β-silver aluminate, +1.2% equibiaxial strain in (010) by GGA-PBEsol => unit-cell parameter a 5.415 angstrom, lattice parameter b 6.801 angstrom, c-axis length 5.512 angstrom, density ρ 5.459 g/cm³, average nearest-neighbor distance 1.902 angstrom, min. Ag–1NN distance 2.299 angstrom [experimental value: AgAlO2 (Pna21): a = 5.431, b = 6.98, c = 5.375 Å (diffraction, on the paper's own axes)]
In₆TeS₂Se₃, two-dimensional structure by GGA-PBE => unit-cell parameter a 7.054 angstrom, average nearest-neighbor distance 2.647 angstrom, separation of the outermost nuclei along the surface normal 5.636 angstrom, min. S–1NN distance 2.566 angstrom, longest S bond length in the first coordination shell 2.566 angstrom
CrTi₂N₃ in No. 71, -0.8% equibiaxial strain in (001) by GGA-PBEsol => unit-cell parameter a 2.934 angstrom, lattice parameter b 4.144 angstrom, c-axis length 8.834 angstrom, density ρ 5.869 g/cm³, average nearest-neighbor distance 2.054 angstrom, min. Cr–1NN distance 2.062 angstrom
AuBe5-type Ni₅Zr in No. 216, -0.8% equibiaxial strain in (111) by GGA-PBE => unit-cell parameter a 6.682 angstrom, density ρ 8.565 g/cm³, average nearest-neighbor distance 2.479 angstrom, min. Ni–1NN distance 2.334 angstrom, longest Ni bond length in the first coordination shell 2.918 angstrom, strain perpendicular to the (111) plane 0.636 % [experimental value: unstrained Ni5Zr (F-43m): a = 6.71 Å (powder X-ray diffraction)]
GaAlO3 in R3c, -1% biaxial strain in the (0001) plane by LDA => unit-cell parameter a 4.802 angstrom, c-axis length 13.18 angstrom, density ρ 5.478 g/cm³, average nearest-neighbor distance 1.860 angstrom, min. O–1NN distance 1.852 angstrom, longest O bond length in the first coordination shell 2.063 angstrom
Ga₈CoY₂ in No. 123 by LDA => unit-cell parameter a 4.124 angstrom, c-axis length 10.86 angstrom, density ρ 7.144 g/cm³, average nearest-neighbor distance 2.687 angstrom, min. Co–1NN distance 2.417 angstrom, longest Co bond length in the first coordination shell 2.417 angstrom [experimental value: a = 4.249, c = 11.053 Å (tetragonal Ho2CoGa8 type, powder XRD)]
Fe₅Mn in No. 164 by GGA-PBEsol => unit-cell parameter a 3.933 angstrom, c-axis length 4.817 angstrom, density ρ 8.598 g/cm³, average nearest-neighbor distance 2.402 angstrom, min. Mn–1NN distance 2.408 angstrom, longest Mn bond length in the first coordination shell 2.408 angstrom
TiMo2Ni9 in R3m, -0.5% uniaxial strain along [0001] by GGA-PBEsol => unit-cell parameter a 5.022 angstrom, c-axis length 18.78 angstrom, density ρ 9.327 g/cm³, average nearest-neighbor distance 2.489 angstrom, min. Ni–1NN distance 2.455 angstrom, longest Ni bond length in the first coordination shell 2.622 angstrom